First-principles data

With HISS, we obtain for the AgSnMnTe3 (0 1 0) surface (P2_1/m) (8.1 Å thin film) (remark: doubtful: it includes the strain energy of another functional's geometry) a surface energy γ of 0.2 J/m². Calculations on the PtAgCu2 (1 1 0) surface (P4/mmm) (5.9 Å thin film) with DFT-PBEsol yield a vacuum work function of 5.0 eV. Experiment gives TiPt3 (Pm-3m) a volume of 14.80 Å³/atom (diffraction). With PET-MAD-S 1.6 (machine-learned potential), we obtain for L12 TiPt3 (Pm-3m) a volume per atom of 15 Å^3/atom. With r2SCAN+SOC, we obtain for the (001) surface of PtBi2 (Pnnm) (10.4 Å film) a vacuum work function of 4.4 eV.